Simulation summary

scheelite-type ZrGeO4 by MACE-MPA-0 (machine-learned potential) => volume 10.9 Å³ per atom; vs experiment: volume = 10.41 Å³/atom (diffraction)
ordered K0.5Rb1.5NiO2 (Amm2) by SevenNet-l3i5 (machine-learned potential) => volume 22.9 Å³ per atom
HfN (Immm) by PET-MAD-S 1.6 (machine-learned potential) => volume 11.6 Å³ per atom; vs experiment: HfN (Fm-3m): volume = 11.53 Å³/atom (diffraction)
Zn2SSe (R3m) by PET-OMat-S+D3(BJ) (machine-learned potential) => volume 21.0 Å³ per atom
ordered PbSe0.2Te0.8 (I4/mmm) by GGA-PBEsol => volume 32.5 Å³ per atom
Si3GeO8 (C2) by MACE-MPA-0 (machine-learned potential) => volume 15.7 Å³ per atom
Sb2SeSTe (P2/m) by PET-MAD-S 1.6+D3(BJ) (machine-learned potential) => volume 27.9 Å³ per atom
AlSc2N3 (I4/mmm) by LDA => volume 10.1 Å³ per atom
In4P2AsSb (P1) by GGA-PBEsol => volume 28.3 Å³ per atom
AlScBaB2O7 (R3) by optB88-vdW => volume 16.4 Å³ per atom
ordered CdTe0.5Se0.5 (P-4m2) by GGA-PBE => volume 33.1 Å³ per atom
SiGe7 (P-43m) by Tersoff (force field) => volume 22.3 Å³ per atom
Al2B3N5 (Imm2) by PET-OMAD-S (machine-learned potential) => volume 7.6 Å³ per atom
TiHfLaKO6 (F-43m) by SevenNet-l3i5 (machine-learned potential) => volume 13.1 Å³ per atom
Mg2GeSiO6 (R3) by rigid-ion Morse (force field) => volume 9.6 Å³ per atom
MgBe2PN (C2/m) by PET-OMAD-S (machine-learned potential) => volume 10.7 Å³ per atom